At the DFT (r2SCAN) level, Sc4C3 (space group I-43d) shows a calculated maximum gap around the Fermi energy of 0.585 eV and a calculated electronic gap between occupied and empty levels of 0.585 eV.
According to DFT (r2SCAN), Sn at the As position (Sn<sub>As</sub>) (next to 1 Al, 1 Ga and 2 In) in InGaAlAs<sub>3</sub> (space group C2) (1 in every 18 substituted) has a calculated maximum gap around the Fermi energy of 0.420 eV and a calculated electronic gap between occupied and empty levels of 0.000 eV.
At the revTPSS level, a neutral Cu interstitial in KMnSbCl6 (space group P312) (27-atom cell) shows a calculated maximum gap around the Fermi energy of 1.330 eV and a calculated electronic gap between occupied and empty levels of 0.595 eV.
At the hybrid DFT (HSE06) level, CdZn<sub>3</sub>Sn<sub>2</sub>O<sub>8</sub> (space group R-3m) shows a calculated maximum gap around the Fermi energy of 2.005 eV and a calculated electronic gap between occupied and empty levels of 2.005 eV.
At the B1WC level, orthorhombic perovskite BaPbO<sub>3</sub> shows a calculated maximum gap around the Fermi energy of 0.713 eV and a calculated electronic gap between occupied and empty levels of 0.713 eV.
According to DFT (PBEsol), N at the O position (N<sub>O</sub>) (site 2 of 2) in a sheet of MoO<sub>2</sub>Cl<sub>2</sub> (doped with 12.5% nitrogen) has a calculated maximum gap around the Fermi energy of 1.875 eV and a calculated electronic gap between occupied and empty levels of 0.100 eV.
At the DFT (r2SCAN) level, Cu at the Zn position (Cu<sub>Zn</sub>) in wurtzite-kesterite Ag<sub>2</sub>ZnSiS<sub>4</sub> (1 in every 4 substituted) shows a calculated maximum gap around the Fermi energy of 1.996 eV and a calculated electronic gap between occupied and empty levels of 0.000 eV. Measurements on undoped Ag2ZnSiS4 (monoclinic, Pc) find a band gap of 3.28 eV (direct).
According to hybrid DFT (HSE06), Se on the As site (Se_{As}) (next to 3 Ag) in Sr₂AgCuAs₂ (space group P-6m2) (1 out of 24) has a calculated maximum gap around the Fermi energy of 0.538 eV and a calculated electronic gap between occupied and empty levels of 0.000 eV.
At the TM level, Br at the Se position (Br<sub>Se</sub>) (site 5 of 6) in ordered Mg<sub>0.5</sub>Cd<sub>0.5</sub>Se (space group Cm) (1 in every 18 substituted) shows a calculated maximum gap around the Fermi energy of 1.648 eV and a calculated electronic gap between occupied and empty levels of 0.000 eV.
According to evGW@r2SCAN, a neutral Na antisite on the Tl site (Na<sub>Tl</sub>) in Na<sub>2</sub>TlAs (space group P2<sub>1</sub>/m) (32-atom simulation cell) has a calculated maximum gap around the Fermi energy of 0.679 eV and a calculated electronic gap between occupied and empty levels of 0.679 eV.
According to hybrid DFT (HSE06), Si at the Sn position (Si<sub>Sn</sub>) in 2H-SnS<sub>2</sub> (space group P-3m1) (doped with 11.1% silicon) has a calculated maximum gap around the Fermi energy of 2.228 eV and a calculated electronic gap between occupied and empty levels of 2.228 eV. When undoped SnS2 (hexagonal, P-3m1) is measured, the band gap is 2.3 eV.
At the DD-RSH-CAM level, B at the Ga position (B<sub>Ga</sub>) (site 2 of 2) in InGa<sub>2</sub>P<sub>3</sub> (space group P-4m2) (1 in every 16 substituted) shows a calculated maximum gap around the Fermi energy of 1.726 eV and a calculated electronic gap between occupied and empty levels of 1.726 eV.
At the hybrid DFT (HSE06) level, Pb at the Au position (Pb<sub>Au</sub>) (site 2 of 2) in ScAuO<sub>3</sub> (space group Cmmm) (1 in every 6 substituted) (remark: doubtful: the cell isn't fully relaxed) shows a calculated maximum gap around the Fermi energy of 2.529 eV and a calculated electronic gap between occupied and empty levels of 0.000 eV.
According to hybrid DFT (HSE06), Cr at the Fe position (Cr<sub>Fe</sub>) (4-fold site) in H<sub>3</sub>Fe<sub>2</sub>O<sub>3</sub>Cl (space group R-3m) (1 in every 8 substituted) has a calculated maximum gap around the Fermi energy of 3.107 eV, a calculated electronic gap between occupied and empty levels of 3.107 eV, a M<sub>tot</sub> per cell of 32 μ_B and a largest on-site spin moment of 3.614 μ_B.
At the DFT (r2SCAN) level, Re at the Nb position (Re<sub>Nb</sub>) in monoclinic LaNbO<sub>4</sub> (1 in every 4 substituted) (remark: doubtful) shows a calculated maximum gap around the Fermi energy of 2.042 eV. Experimentally, undoped LaNbO4 (monoclinic fergusonite, C2/c) has a band gap of 4.35 eV (powder, UV-vis diffuse reflectance).
According to hybrid DFT (HSE06), Sc<sub>2</sub>S<sub>3</sub> (space group C2/c) has a calculated maximum gap around the Fermi energy of 1.941 eV and a calculated electronic gap between occupied and empty levels of 1.941 eV. Experiment gives Sc2S3 (Fddd) a band gap of 2.8 eV.